Simulation summary

Task: estimate the PET-OMAD-S (machine-learned potential) result for CdMg2PI2Cl [P4/mmm, no. 123] (remark: without LO-TO splitting).
Answer: highest-frequency Γ mode without LO–TO splitting 222 cm⁻¹

Q: What does DFT-PBEsol give for LuTaO4 [Cmmm]?
A: The bulk modulus K is 201 GPa.

Q: What does DFT-PBEsol give for Ga4Pt4YLa [P4mm, no. 99] (-2% equibiaxial strain in (001)) (remark: doubtful)?
A: The DOS at the Fermi level is 0.605 states/eV per atom.

Task: estimate the PET-MAD-S 1.6 (machine-learned potential) result for LiCu3Si2 [P-3m1] (remark: without LO-TO splitting).
Answer: highest-frequency Γ mode without LO–TO splitting 402 cm⁻¹

Q: What does DFT-PBE give for MgCo6Ge3Si3 [P-6m2] (-1.2% biaxial strain in the (0001) plane)?
A: The DOS near EF (about ±0.4 eV) is 0.539 states/eV per atom, the ΔE vs. the undeformed cell is 4.533 meV per atom and the average of the two in-plane principal stresses (tension taken as positive) is -4.582 GPa.

Task: estimate the DFT (LDA) result for Ge6SeTe5 [Cm] (-2% biaxial strain in the (001) plane).
Answer: cell volume per atom 24.9 Å3/atom

Task: estimate the LDA (VWN) result for ZnVAs [C2, no. 5].
Answer: computed energy gap 0.00 eV

Task: estimate the DFT-PBEsol result for ReGe2 [I4/mmm, no. 139].
Answer: volumetric mass density 12.48 g cm⁻³, average nearest-neighbour interatomic distance 2.675 angstrom, cell length a 3.272 angstrom, c 8.240 angstrom and shortest interatomic distance involving Re 2.675 angstrom

Q: What does DFT (r2SCAN) give for ordered SnS1.5Se0.5 [Imm2, no. 44] (uniaxially strained by -1.2% along [100])?
A: The ΔE vs. the undeformed cell is 0.945 meV per atom and the applied uniaxial stress (σ > 0 for tension) is -0.982 GPa.

Task: estimate the r2SCAN+rVV10 result for ScTaCl8 [P2].
Answer: computed lowest direct bandgap 2.426 eV

Q: What does rev-vdW-DF2 give for MnP-type NiSi (-1% equibiaxial strain in (001))?
A: The DOS near EF (about ±0.2 eV) is 0.266 states/eV per atom.

Q: What does PBE+D3(BJ) give for In3TeSeS [Cm] (-1% biaxial strain in the (100) plane)?
A: The cell length a is 20.48 angstrom, the unit-cell edge length b is 4.039 angstrom, the c is 9.766 angstrom, the volumetric mass density is 5.336 g cm⁻³, the average nearest-neighbour interatomic distance is 2.642 angstrom and the minimum distance from S to its nearest neighbors is 2.542 angstrom.

Q: What does HSE06@PBE give for a nanosheet of PbCl2 (at the lattice parameters of PbBr2)?
A: The computed lowest direct bandgap is 4.738 eV.

Q: What does DFT-PBEsol give for SnPbLa2S6 [P2_1/c, no. 14] (uniaxially strained by -1.2% along [100])?
A: The cell volume per atom is 24.4 Å3/atom.

Task: estimate the DFT-PBEsol result for cubic SnTe (+2% equibiaxial strain in (110)).
Answer: computed energy gap 0.00 eV
In experiments on unstrained SnTe (NaCl type, Fm-3m), the band gap is 0.3 eV.

Task: estimate the DFT-PBE result for C15 Ir2Sr.
Answer: cell length a 7.752 angstrom, volumetric mass density 13.46 g cm⁻³ and average nearest-neighbour interatomic distance 2.898 angstrom
In the lab, it shows a = 7.7 Å (C15).

Q: What does DFT-PBEsol give for Cr2NiO4 [Fd-3m, no. 227] (uniaxially strained by -1.5% along [001])?
A: The magnetic moment per atom is 0.57 Bohr magnetons per atom.
In the lab, unstrained Cr2NiO4 (spinel, Fd-3m) shows a saturation moment per atom of 0.0471 μB (4 K).

Task: estimate the DFT-PBEsol result for ordered In0.5Ga0.5Sb [P3m1, no. 156].
Answer: volumetric mass density 5.649 g cm⁻³, average nearest-neighbour interatomic distance 2.695 angstrom, cell length a 4.447 angstrom, c 7.346 angstrom and mean distance between the antimony site and the 4 closest atoms 2.736 angstrom

Q: What does GW (G₀W₀@PBE) give for ordered Sn0.5Ge0.5Se0.5Te0.5 [Pmn2_1, no. 31]?
A: The computed lowest direct bandgap is 0.744 eV.

Task: estimate the DFT (LDA) result for Al2Se3 [P-3m1, no. 164] (remark: doubtful: the gap is so narrow that the bands may be inverted).
Answer: directionally averaged hole effective mass (harmonic mean) 0.356 m_0

Task: estimate the DFT-PBE result for a sheet of Sb2Se2Te (-1.5% biaxial strain in its plane) (remark: doubtful).
Answer: VBM depth below vacuum 5.39 eV

Q: What does DFT-PBE give for ordered ScGa0.5Al0.5O3 [Cm, no. 8]?
A: The CBM effective mass is 1.27 m_0.

Q: What does MACE-MPA-0 (machine-learned potential) give for rutile-type SiO2?
A: The heat of formation is -2.78 eV per atom.
In the lab, it shows a formation enthalpy of -3.0207 eV/atom (stishovite, 298 K).

Q: What does DFT (LDA) give for Si2GeO6 [C222, no. 21] (+1% equibiaxial strain in (010))?
A: The ΔE vs. the undeformed cell is 1.400 meV per atom and the average of the two in-plane principal stresses (tension taken as positive) is 1.690 GPa.

Task: estimate the vdW-DF-C09 result for Ag4Zn3Sc [Im-3m, no. 229].
Answer: computed energy gap 0.00 eV

Q: What does DFT (LDA) give for zincblende AlAs?
A: The computed lowest direct bandgap is 1.965 eV.
When it is measured, the smallest direct gap is 3.0 eV (298 K).

Task: estimate the DFT-PBE result for Zn6CN2Te [Pmn2_1, no. 31].
Answer: directionally averaged hole effective mass (harmonic mean) 0.348 m_0

Task: estimate the DFT-PBE result for FeCu3 [Fm-3m, no. 225].
Answer: cell volume per atom 12.2 Å3/atom

Q: What does PET-OMAD-S (machine-learned potential) give for SrAgSF [P4/nmm] (-1.2% uniaxial strain along [001])?
A: The ΔE vs. the undeformed cell is 0.378 meV per atom and the applied uniaxial stress (σ > 0 for tension) is -0.568 GPa.

Task: estimate the vdW-DF-cx result for BiCuSCl2 [Cmcm, no. 63].
Answer: computed lowest direct bandgap 0.663 eV
As measured, it has a band gap of 1.44 eV (polycrystal, optical transmission).

Q: What does DFT (r2SCAN) give for ordered Ga0.5Al0.5Sb [P3m1, no. 156]?
A: The volumetric mass density is 4.846 g cm⁻³, the average nearest-neighbour interatomic distance is 2.661 angstrom, the cell length a is 4.354 angstrom, the c is 21.30 angstrom and the mean distance between the antimony site and the 4 closest atoms is 2.665 angstrom.

Q: What does DFT-PBE give for a sheet of ZrPbPBr?
A: The DOS near EF (about ±0.2 eV) is 0.389 states/eV per atom.